As measured, CO2 (alpha-CO2 (cubic), Pa-3) has a highest zone-centre phonon of 2344 cm⁻¹ (film, 65 K, infrared transmission spectroscopy). When carbon dioxide-III (Cmce) (ε_biax = +1.5% in the (010) plane) is calculated with r2SCAN+D3(BJ) (remark: without LO-TO splitting), the highest Γ-point phonon frequency is 2390 cm^-1.
When ZrNi2Sb2 (I4/mmm) is calculated with DFT (PBEsol) (remark: without LO-TO splitting), the highest Γ-point phonon frequency is 237 cm^-1.
When RuNiCo4 (C2/m) is calculated with SevenNet-l3i5 (machine-learned potential) (remark: without LO-TO splitting), the highest Γ-point phonon frequency is 455 cm^-1.
We ran PET-MAD-S 1.6 (machine-learned potential) on SnHg2ZnTe4 (R3m) (remark: without LO-TO splitting) and found that its highest Γ-point phonon frequency is 152 cm^-1.
When Hg2PoTe (P4/mmm) (+3% uniaxial strain parallel to [110]) is calculated with hybrid DFT (HSE06) (remark: without LO-TO splitting), the highest Γ-point phonon frequency is 104 cm^-1.
We ran HISS on Re3Si (Pm-3n) (remark: without LO-TO splitting) and found that its highest Γ-point phonon frequency is 315 cm^-1.
We ran DFT (PBEsol) on Ru2Cu3 (R-3m) (remark: without LO-TO splitting) and found that its highest Γ-point phonon frequency is 265 cm^-1.
We ran HSE12 on La4WAs2Te (P2/m) (remark: without LO-TO splitting) and found that its highest Γ-point phonon frequency is 177 cm^-1.
When SrIr3In2 (P6/mmm) is calculated with SevenNet-0 (machine-learned potential) (remark: without LO-TO splitting), the highest Γ-point phonon frequency is 161 cm^-1.
We ran rVV10 on C24H15F6O8BiS8 (P-1) (remark: without LO-TO splitting) and found that its highest Γ-point phonon frequency is 3133 cm^-1.
When InGa3As3Sb (P3m1) is calculated with SOGGA (remark: without LO-TO splitting), the highest Γ-point phonon frequency is 258 cm^-1.
We ran DFT (PBEsol) on LaPt12B6 (R-3m) (remark: without LO-TO splitting) and found that its highest Γ-point phonon frequency is 525 cm^-1.
We ran SevenNet-l3i5 (machine-learned potential) on FeNi5 (Cmmm) (remark: without LO-TO splitting) and found that its highest Γ-point phonon frequency is 272 cm^-1.
We ran DFT (PBEsol) on TiTaFeRh (F-43m) (remark: without LO-TO splitting) and found that its highest Γ-point phonon frequency is 229 cm^-1.
When sodium bismuth sulfide (NaBiS2) (R3m) is calculated with DFT (PBEsol) (remark: without LO-TO splitting), the highest Γ-point phonon frequency is 256 cm^-1.
When NbMo2Pt2Al6 (Cm) is calculated with PET-OMat-S (machine-learned potential) (remark: without LO-TO splitting), the highest Γ-point phonon frequency is 354 cm^-1.
When MoIr3Co2 (P-6m2) is calculated with PET-OMat-S (machine-learned potential) (remark: without LO-TO splitting), the highest Γ-point phonon frequency is 250 cm^-1.
We ran MACE-MPA-0 (machine-learned potential) on Rh3MnAs4 (Pm) (remark: without LO-TO splitting) and found that its highest Γ-point phonon frequency is 244 cm^-1.
When C7H8N4Te (P21) is calculated with MACE-MPA-0+D3(BJ) (machine-learned potential) (remark: without LO-TO splitting), the highest Γ-point phonon frequency is 3161 cm^-1.
When W4GaTe4Se4 (F-43m) is calculated with SevenNet-0 (machine-learned potential) (remark: without LO-TO splitting), the highest Γ-point phonon frequency is 265 cm^-1.
When Li2PdBr6 (R-3) is calculated with r2SCAN+D3(BJ) (remark: without LO-TO splitting), the highest Γ-point phonon frequency is 285 cm^-1.
We ran rVV10 on C14H4Br6N4 (P-1) (remark: without LO-TO splitting) and found that its highest Γ-point phonon frequency is 3101 cm^-1.
When Ca2LaBiO6 (C2/m) is calculated with DFT (PBEsol) (remark: without LO-TO splitting), the highest Γ-point phonon frequency is 606 cm^-1.
When SrMgAl4 (F-43m) is calculated with DFT (r2SCAN) (remark: without LO-TO splitting), the highest Γ-point phonon frequency is 339 cm^-1.